When BaCuP (space group P213) is calculated with r2SCAN+rVV10, averaged at 300 K, the mean hole mass is 1.18 mₑ.
We ran r2SCAN on Ba2GeS10Sb4 (space group P42/mbc, No. 135) and found that its electronic permittivity is 6.95.
When AsCd (space group Pbca, No. 61) is calculated with HSE06, the computed band gap is 0.66 eV.
When Zr(SCN)2S (space group C2/m) is calculated with r2SCAN, of the electrons alone, at long wavelengths, the birefringence is 0.331 and the refractive index is 2.177.
We ran r2SCAN with independent particles and HSE06's gap on Cs3F23Hg6Sn4 (space group C2/m, No. 12) and found that its electronic permittivity by independent particles is 3.09, its spread of the onset of absorption between polarisations is 0.12 eV, its limiting solar efficiency of a film 500 nm thick is 0.8 % and its absorption coefficient at 589 nm is 0.00 per μm.
When H4TaV (space group P3m1, No. 156) is calculated with r2SCAN, the net moment is 0.00 μB/atom.
When ordered CsI1.5Br0.5 (space group C2/m, No. 12) is calculated with r2SCAN, of the electrons alone, at long wavelengths, the birefringence is 0.631 and the refractive index is 1.976.
When B4Ti3Zn (space group Pmmm, No. 47) is calculated with r2SCAN, the net moment is 0.00 μB/atom.
We ran r2SCAN on Cs2F4Zn (space group I4/mmm, No. 139) and found that its density is 5.12 g/cm³, its energy above competing phases is -1 meV/atom and its cohesive energy is 3.75 eV/atom.
Measurements on ZnF2 (P42/mnm) find a volume of 11.56 Å³/atom (293 K, diffraction). We ran r2SCAN+rVV10 on rutile ZnF2 (space group P42/mnm) and found that its volume is 11.4 Å³/atom.
When rock-salt PbTe (space group Fm-3m) (temperature: 300) is calculated with Boltzmann equation in PET-MAD, on a structure that the potential relaxed and DFT didn't, the mean width of the phonons, as a share of their frequency, at 300 K by the Boltzmann equation in a learned potential is 12.7 %.
We ran derived from G0W0 from r2SCAN (with r2SCAN's spin-orbit coupling added) on GeHKSi (space group P3m1, No. 156) and found that its computed mismatch between 1.7 eV and the gap by G0W0 with spin-orbit coupling is 0.14 eV.